Calculated properties

When Hg6S2SeTe3 [#156] is calculated with r²SCAN, the theoretical density is 7.635 g/cm³, the mean nearest-neighbour distance is 2.680 Å, the unit-cell parameter a is 4.457 Å, the c-axis length is 21.86 Å and the average nearest-neighbor distance at the 4-coordinate Hg site is 2.735 Å. When LaIrFeB2 [#119] is calculated with r²SCAN, the theoretical density is 9.170 g/cm³, the mean nearest-neighbour distance is 2.286 Å, the unit-cell parameter a is 3.812 Å, the c-axis length is 10.18 Å and the average nearest-neighbor distance at the 16-coordinate La site is 3.199 Å. When Cu2Ga2Sn [P-3m1] is calculated with PBEsol, the theoretical density is 7.449 g/cm³, the mean nearest-neighbour distance is 2.524 Å, the unit-cell parameter a is 4.122 Å, the c-axis length is 5.837 Å and the average nearest-neighbor distance at the 11-coordinate Cu site is 2.899 Å. We ran r²SCAN on Ru6Zn5Sn [#65] and found that its theoretical density is 10.36 g/cm³, its mean nearest-neighbour distance is 2.583 Å, its unit-cell parameter a is 4.297 Å, its b is 12.89 Å, its c-axis length is 6.087 Å and its average distance from the Zn site to its first coordination shell is 2.719 Å. We ran r²SCAN on TaNi6As [#123] and found that its theoretical density is 10.82 g/cm³, its mean nearest-neighbour distance is 2.541 Å, its unit-cell parameter a is 3.599 Å, its c-axis length is 7.204 Å and its average nearest-neighbor distance at the 12-coordinate Ta site is 2.550 Å. We ran PBEsol on Pb2SnCdTe4 [C2/m] and found that its theoretical density is 7.698 g/cm³, its mean nearest-neighbour distance is 3.090 Å, its unit-cell parameter a is 14.80 Å, its b is 4.460 Å, its c-axis length is 7.655 Å and its β (conventional cell) is 99.29 °. When Sc5RhPt4 [#123] is calculated with r²SCAN, the theoretical density is 10.48 g/cm³, the mean nearest-neighbour distance is 2.830 Å, the unit-cell parameter a is 3.281 Å, the c-axis length is 16.31 Å and the average nearest-neighbor distance at the 8-coordinate Pt site is 2.842 Å. We ran r²SCAN on Ca2MnSe3 [#63] (magnetic moments reversed on every other (001) plane) and found that its theoretical density is 4.001 g/cm³ and its mean nearest-neighbour distance is 2.663 Å. When Sc2FeAl4Ga2 [#139] is calculated with r²SCAN, the theoretical density is 4.227 g/cm³, the mean nearest-neighbour distance is 2.583 Å, the unit-cell parameter a is 4.037 Å, the c-axis length is 18.95 Å and the average nearest-neighbor distance at the 9-coordinate Ga site is 2.813 Å. We ran r²SCAN on TiSi2 [P6422] and found that its theoretical density is 4.113 g/cm³, its mean nearest-neighbour distance is 2.564 Å, its unit-cell parameter a is 4.710 Å, its c-axis length is 6.559 Å and its average nearest-neighbor distance at the 10-coordinate Ti site is 2.666 Å. Measurements on TiSi2 (P6422) find a = 4.69, c = 6.49 Å (film, Bragg-Brentano X-ray diffraction). Measurements on TiSi2 (orthorhombic, Fddd) find a density of 4.13 g/cm³ (X-ray density). When Re3Pt12Cu [#123] is calculated with r²SCAN, the theoretical density is 20.64 g/cm³, the mean nearest-neighbour distance is 2.736 Å, the unit-cell parameter a is 3.903 Å, the c-axis length is 15.65 Å and the average nearest-neighbor distance at the 12-coordinate Re site is 2.763 Å. We ran r2SCAN+D3(BJ) on CoV2S6 [C2/m] and found that its theoretical density is 3.816 g/cm³, its mean nearest-neighbour distance is 2.279 Å, its unit-cell parameter a is 14.66 Å, its b is 3.205 Å, its c-axis length is 6.970 Å and its β (conventional cell) is 110.3 °. When KLi2LaBi2 [#164] is calculated with PBEsol, the theoretical density is 5.686 g/cm³, the mean nearest-neighbour distance is 3.034 Å, the unit-cell parameter a is 4.847 Å, the c-axis length is 8.754 Å and the average nearest-neighbor distance at the 14-coordinate K site is 3.796 Å. When Pd5Mg [#12] is calculated with r²SCAN, the theoretical density is 10.21 g/cm³, the mean nearest-neighbour distance is 2.755 Å, the unit-cell parameter a is 4.804 Å, the b is 8.349 Å, the c-axis length is 4.798 Å and the β (conventional cell) is 110.0 °. When Sc2CuAl3 [#156] is calculated with r²SCAN, the theoretical density is 3.680 g/cm³, the mean nearest-neighbour distance is 2.662 Å, the unit-cell parameter a is 4.377 Å, the c-axis length is 6.376 Å and the average distance from the Al site to its first coordination shell is 2.726 Å. We ran PBEsol on Ti2FeF9 [P-3m1] and found that its theoretical density is 3.040 g/cm³, its mean nearest-neighbour distance is 1.903 Å, its unit-cell parameter a is 5.491 Å, its c-axis length is 6.747 Å and its average nearest-neighbor distance at the 6-coordinate Fe site is 2.001 Å. We ran r²SCAN on Mg3Y2LuN3O3 [#12] and found that its theoretical density is 5.745 g/cm³, its mean nearest-neighbour distance is 2.244 Å, its unit-cell parameter a is 10.15 Å, its b is 4.700 Å, its c-axis length is 6.506 Å and its β (conventional cell) is 106.2 °. We ran r²SCAN on Hg3SnSe2Te2 [#123] and found that its theoretical density is 8.748 g/cm³, its mean nearest-neighbour distance is 2.931 Å, its unit-cell parameter a is 4.256 Å, its c-axis length is 11.88 Å and its average nearest-neighbor distance at the 6-coordinate Hg site is 3.009 Å. We ran r²SCAN on Ga3AlN3Sb [Pm] and found that its theoretical density is 5.269 g/cm³, its mean nearest-neighbour distance is 1.999 Å, its unit-cell parameter a is 5.188 Å, its b is 3.255 Å, its c-axis length is 7.464 Å and its β (conventional cell) is 91.11 °. We ran r²SCAN on Ni2Te3 [#148] and found that its theoretical density is 7.789 g/cm³, its mean nearest-neighbour distance is 2.600 Å, its unit-cell parameter a is 6.755 Å, its c-axis length is 16.19 Å and its average nearest-neighbor distance at the 4-coordinate Te site is 2.616 Å. Experimentally, NiTe1.5 (alloy) has a density of 7.87 g/cm³ (powder, X-ray density). We ran r²SCAN on Nb3MnO6 [P6322] and found that its theoretical density is 5.869 g/cm³, its mean nearest-neighbour distance is 2.101 Å, its unit-cell parameter a is 5.075 Å, its c-axis length is 10.90 Å and its average nearest-neighbor distance at the 6-coordinate Mn site is 2.181 Å. We ran r²SCAN on Ga4AlB3Sb8 [#25] and found that its theoretical density is 5.514 g/cm³, its mean nearest-neighbour distance is 2.474 Å, its unit-cell parameter a is 4.090 Å, its b is 8.212 Å, its c-axis length is 11.77 Å and its average distance from the Sb site to its first coordination shell is 2.515 Å. We ran HSE06 on Tl2CuAuI6 [#139] and found that its theoretical density is 6.066 g/cm³, its mean nearest-neighbour distance is 2.884 Å, its unit-cell parameter a is 8.122 Å, its c-axis length is 11.88 Å and its average nearest-neighbor distance at the 12-coordinate Tl site is 4.121 Å. When PtGe4S3Te2 [#107] is calculated with r²SCAN, the theoretical density is 6.245 g/cm³, the mean nearest-neighbour distance is 2.531 Å, the unit-cell parameter a is 3.866 Å and the average nearest-neighbor distance at the 6-coordinate Pt site is 2.649 Å.